Calculations on CrNa2F4 (space group P21/c) with SCAN+rVV10 yield a magnetization M of 0.6 μB/atom.

Calculations on Sn7GaSi6Ge10 (space group P1) (far configuration) with SCAN (remark: doubtful) yield a near-Fermi-level density of states (DOS, window half-width ≈ 0.4 eV) of 0.112 states/eV per atom.

With v2-sregTM, we obtain for Ag4Zr (1 1 0) (space group I4/m) (film thickness 13.9 Å) an E_vac − EF of 4.5 eV.

With DFT (r2SCAN), we obtain for a (110) film of Fr3Bi (about 10 Å thick) an E_vac − EF of 2.2 eV.

With HISS, we obtain for V_Si⁰ (site 2 of 2) in keatite (SiO2) (supercell size: 36 atoms) (remark: doubtful) a computed widest DOS gap near the Fermi level EF of 4.588 eV. When undoped SiO2 (P3221) is measured, the optical gap is 9.65 eV (low-loss EELS onset).

Calculations on As substituting for Pb in PtPb2 (space group I4/mcm) (1 in 16) with DFT (PBEsol) yield a near-Fermi-level density of states (DOS, window half-width ≈ 0.4 eV) of 0.480 states/eV per atom.

With PET-OMat-S (machine-learned potential), we obtain for Ni5Pd2Pt2 (space group C2/m) a lowest zone-center optical phonon frequency (negative if imaginary) of 98.11 cm-1.

Calculations on GeSc2Te4 (1 0 0) (space group I-4m2) (film thickness 14.6 Å) with hybrid DFT (HSE06) yield a mean nearest-neighbour (NN) spacing of 2.814 Å, a geometric slab thickness excluding atomic radii of 12.78 Å and a minimum distance between any two atoms of 2.728 Å.

With hybrid DFT (HSE06), we obtain for V_Mg⁰ in CuPd2Mg (space group P4/mmm) (vs. pure elements, 32 atoms/cell) (remark: doubtful: it includes the strain energy of another functional's geometry) a ΔEf of 2.6 eV.

With GAM, we obtain for Bi substituting for Si (site 1 of 4) in Ge3Si (space group P3m1) (1 in 12) (remark: doubtful: it includes the strain energy of another functional's geometry) an energy of substitution of 1.1 eV.

With DFT (r2SCAN), we obtain for Ge_Sb⁰ in GeSb2Te4 (space group R-3m) (vs. pure elements, 28 atoms/cell) a ΔEf of 0.0 eV.

With DFT (LDA), we obtain for the (110) surface of RuCoGaGe (space group F-43m) (10.4 Å film) a near-Fermi-level density of states (DOS, window half-width ≈ 0.2 eV) of 0.516 states/eV per atom.

With PET-OMAD-S (machine-learned potential), we obtain for Al3Ag (1 0 1) (space group P4/nmm) (film thickness 11.3 Å) a surface formation energy of 1.0 J m⁻².

With optB86b-vdW, we obtain for Pd2PtTe4Se2 (space group Cm) (remark: doubtful: the average over energy may be far from the value at the Fermi level itself, and can even change the other way) a near-Fermi-level density of states (DOS, window half-width ≈ 0.4 eV) of 0.417 states/eV per atom.

Calculations on Au3Hf2 (space group P4/nmm) with DFT (r2SCAN) yield a near-Fermi-level density of states (DOS, window half-width ≈ 0.2 eV) of 0.302 states/eV per atom.

With mBEEF, we obtain for Rb2MgCdF6 (space group P4/mmm) a computed widest DOS gap near the Fermi level EF of 5.557 eV and a computed ε(lowest unoccupied) − ε(highest occupied) of 5.557 eV.